Computed values

formula, symmetry, system, functional, incompressibility [GPa], measured
RuCu, P-6m2, -, PET-OMAD-S (machine-learned potential), 226, -
InAlPAs, Pmm2, ε_biax = -1.5% in the (001) plane, DFT (PBEsol), 75, -
antifluorite Rb2Se, Fm-3m, -, DFT (PBEsol), 15, -
Ta2Nb3, R-3m, -, PET-OMat-S (machine-learned potential), 174, -
CsBrF6, R-3, -, DFT (PBEsol), 11, -
Ga2AlAs3, P3m1, -, DFT (PBEsol), 71, -
Nb2SiAs, P6_3/mmc, -, DFT (PBEsol), 164, -
SrSi2, R-3m, -, PET-OMAD-S (machine-learned potential), 56, "SrSi2 (SrSi2 type, P4332): bulk modulus = 50.3 GPa"
2H-CuInO2, P63/mmc, -, DFT (PBEsol), 135, -
lonsdaleite (C), P6_3/mmc, -, PET-OMAD-S (machine-learned potential), 429, "C (diamond, Fd-3m): bulk modulus = 442 GPa (isothermal)"
ScAlN2, P3m1, -, PET-OMAD-S (machine-learned potential), 161, -
RuIrCuAg, P4mm, -, DFT (PBEsol), 215, -
antifluorite Li2Te, Fm-3m, -, DFT (PBEsol), 28, -
Zn3HgSe4, P-43m, -, DFT (PBEsol), 62, -
TaRuRhTi, P4mm, -, PET-OMat-S (machine-learned potential), 215, -
HfZr2NbN4, P-6m2, -, PET-OMAD-S (machine-learned potential), 249, -
RuCuAl2, P4/mmm, -, DFT (PBEsol), 171, -
AlP, I-4m2, -, PET-OMAD-S (machine-learned potential), 83, AlP (F-43m): bulk modulus = 95 GPa
ScInGaN3, P3m1, ε_biax = +0.75% in the (0001) plane, DFT (PBEsol), 194, -
Zn4Se3O, P-43m, -, DFT (PBEsol), 77, -
Ca2SeS, P4/mmm, -, DFT (PBEsol), 56, -
AlB2-type TaB2, P6/mmm, -, DFT (PBEsol), 320, "bulk modulus = 336.3 GPa (AlB2-type hexagonal, powder, equation of state from high-pressure X-ray diffraction)"
LiPd2Sn, Fm-3m, -, PET-OMAD-S (machine-learned potential), 116, -
brucite MgH2O2, P-3m1, ε_biax = +1% in the (0001) plane, PBE+D3(BJ), 54, "unstrained MgH2O2 (brucite, P-3m1): bulk modulus = 41.5 GPa (298 K)"